When Be₂Li₃NaS₄ (space group No. 8) (at 4 GPa) is calculated with PET-OMAD-S (machine-learned potential), the average volume per atom is 14 Å³/atom.

When Hf2InGa (space group P4/mmm) is calculated with MS2, the average volume per atom is 19 Å³/atom.

When ZrCaN₂ (space group No. 129) is calculated with PET-MAD-S 1.6 (machine-learned potential), the average volume per atom is 16 Å³/atom.

When Al₃In₃P₅As (space group No. 8) is calculated with r²SCAN+D4, the average volume per atom is 23 Å³/atom.

When InCu₂Mg₃ (space group No. 123) is calculated with DFT-r2SCAN, the average volume per atom is 18 Å³/atom.

We ran r²SCAN+rVV10 on AgFeS2 (space group I-4) and found that its average volume per atom is 20 Å³/atom. Experiment gives AgFeS2 (I-42d) a volume of 20.04 Å³/atom (diffraction).

When MoTaB₂ (space group No. 5) is calculated with DFT-r2SCAN, the average volume per atom is 11 Å³/atom.

When TiSiC₂ (space group No. 156) is calculated with DFT-PBEsol, the average volume per atom is 11 Å³/atom.

We ran DFT-HSE06 on MgBi2HfO6 (space group R3) and found that its average volume per atom is 14 Å³/atom.

When CaHfZrIr2 (space group I-4m2) is calculated with DFT-HSE06, the average volume per atom is 22 Å³/atom.

When HgKRbSe (space group No. 119) is calculated with PBEsol+D3(BJ), the average volume per atom is 29 Å³/atom.

When In2B3P4As (space group R3m) is calculated with DFT-r2SCAN, the average volume per atom is 17 Å³/atom.

We ran DFT (LDA) on Ta4C2SiGe (space group P-6m2) and found that its average volume per atom is 14 Å³/atom.

We ran DFT (LDA) on TaHf₃C₄ (space group No. 65) and found that its average volume per atom is 12 Å³/atom.

We ran DFT-PBEsol on MgCdSSe (space group No. 31) and found that its average volume per atom is 25 Å³/atom.

When TiNbVBi (space group I4/mmm) (+1% biaxial strain in the (100) plane) is calculated with HISS, the average volume per atom is 18 Å³/atom.

When ZnPd₂Ta (space group No. 123) is calculated with DFT-PBEsol, the average volume per atom is 15 Å³/atom.

When Li2MgGeTe4 (space group I-4) is calculated with DFT (LDA), the average volume per atom is 30 Å³/atom.

We ran TM on Zr2RuSi2 (space group Immm) and found that its average volume per atom is 17 Å³/atom.

We ran MACE-MPA-0 (machine-learned potential) on CuKS (space group No. 194) and found that its average volume per atom is 22 Å³/atom.

We ran DFT-PBEsol on ordered HgS₀.₅Te₀.₅ (space group No. 115) (+2% biaxial strain in the (001) plane) and found that its average volume per atom is 30 Å³/atom.

We ran DFT-PBEsol on AlGa₂InO₆ (space group No. 1) and found that its average volume per atom is 10 Å³/atom.

We ran SCAN on Cu₂RhMg (space group No. 123) and found that its average volume per atom is 13 Å³/atom.

When ZnLiPO₄ (space group No. 82) is calculated with DFT-HSE06, the average volume per atom is 12 Å³/atom. As measured, ZnLiPO4 (Cc) has a volume of 12.02 Å³/atom (diffraction).